{"formula": "intermetallic La3AuIn2", "sg": "P4/mmm, no. 123", "xc": "HSE06", "bulk modulus [GPa]": 53}
{"formula": "dititanium nitride (Ti2N)", "sg": "P-3m1, no. 164", "xc": "r2SCAN+rVV10", "density of states within about 0.2 eV of the Fermi level [states/eV per atom]": 0.949, "mean Fermi velocity [10⁵ m/s]": 2.340}
{"formula": "intermetallic Pt4CuAgGa2", "sg": "Cmmm, no. 65", "xc": "PET-OMat-S (machine-learned potential)", "remark": "doubtful: the cell and its end members may not have kept one structure", "energy of mixing from Pt2CuGa and Pt2AgGa in the I4/mmm structure [meV/atom]": 9.558}
{"formula": "Heusler ScCu2In", "sg": "Fm-3m, no. 225", "expt.": "volume = 16.09 Å³/atom (diffraction)", "xc": "PBEsol", "volume [Å³ per atom]": 15.8}
{"formula": "cesium graphite (CsC8)", "sg": "P6/mmm, no. 191", "xc": "PBEsol", "resistivity from phonons at 300 K (in the basal plane) [μΩ cm]": 11.40, "resistivity from phonons at 300 K (along c) [μΩ cm]": 282.2, "electron-phonon coupling constant λ": 0.432, "electrons' mean free path at 300 K [nm]": 14.48}
{"formula": "Lu3ScS3O4", "sg": "Amm2, no. 38", "xc": "HSE06", "mean distance from Sc to its 4 nearest neighbours [Å]": 2.079}
{"formula": "Sn7Si9", "sg": "R3m", "xc": "PBEsol", "calculated band gap [eV]": 0.00}
{"formula": "ordered Mg0.75Cd0.25Ge2", "sg": "R-3m, no. 166", "xc": "PBEsol", "volume [Å³ per atom]": 21.1}